Simulation summary

Within r2SCAN+rVV10, Mn5Rh4Te4 (P-43m) is found to have a volume of 18.2 Å^3/atom.
GdBi2AuO6 (P2/m) was studied in DFT (r2SCAN), where its volume equals 15.1 Å^3/atom.
BST50 (Fm-3m) was studied in hybrid DFT (HSE06), where its volume equals 12.2 Å^3/atom.
CeIr2Al5 (Immm) was studied in DFT (r2SCAN), where its volume equals 18.1 Å^3/atom.
Within r2SCANh, Al2AsP (I-42d) is found to have a volume of 21.6 Å^3/atom.
iron tetrapolyvanadate (P4/m) was studied in r2SCAN+U, where its volume equals 21.5 Å^3/atom. Measurements on Fe2V4O13 (P21/c) find a volume of 14.63 Å³/atom (153 K, diffraction).
Eu2ScTaN4 (P2/m) was studied in DFT (r2SCAN), where its volume equals 13.1 Å^3/atom.
Li3MoCl6 (R3m) was studied in r2SCAN+D4, where its volume equals 22.1 Å^3/atom.
Cs3Ba2As2I (C2/c) was studied in DFT (PBE), where its volume equals 56.1 Å^3/atom.
Within r2SCAN+rVV10, Pb4NdTe5 (R-3m) is found to have a volume of 34.5 Å^3/atom.
BaWO4 (I-4) was studied in PBE0, where its volume equals 16.1 Å^3/atom.
TlHg2Br5 (P21/m) was studied in r2SCAN+rVV10, where its volume equals 31.6 Å^3/atom.
PbOsF6 (P-1) was studied in DFT (r2SCAN), where its volume equals 15.8 Å^3/atom.
Within DFT (r2SCAN), La2Rh3Si (R-3m) (spin polarization neglected) is found to have a volume of 18.5 Å^3/atom.
Within r2SCAN+rVV10, K2AuAs (Cmcm) is found to have a volume of 28.6 Å^3/atom.
SrBi2Se4 (I-42d) was studied in r2SCAN+rVV10, where its volume equals 28.9 Å^3/atom.
Within DFT (r2SCAN), HfOF (I41md) is found to have a volume of 13.3 Å^3/atom.
NaSi2BO6 (P-4) was studied in DFT (r2SCAN), where its volume equals 12.1 Å^3/atom.
lithium carbonate (Cm) was studied in r2SCAN0, where its volume equals 9.2 Å^3/atom. In the lab, Li2CO3 (C2/c) shows a volume of 9.73 Å³/atom (diffraction).
Ni3Si2Te4 (R-3m) was studied in r2SCAN+rVV10, where its volume equals 19.5 Å^3/atom.
CsCaMg3P3 (Pmm2) was studied in HSEsol, where its volume equals 26.7 Å^3/atom.
Y2Mg3Rh8Bi3 (P4/mmm) was studied in DFT (r2SCAN), where its volume equals 17.4 Å^3/atom.
Within r2SCAN+rVV10, Bi2Mn2Se5 (P-3m1) is found to have a volume of 24.9 Å^3/atom.
cesium auride (P63/mmc) was studied in DFT (PBE), where its volume equals 51.2 Å^3/atom. Experiment gives CsAu (Pm-3m) a volume of 38.71 Å³/atom (diffraction).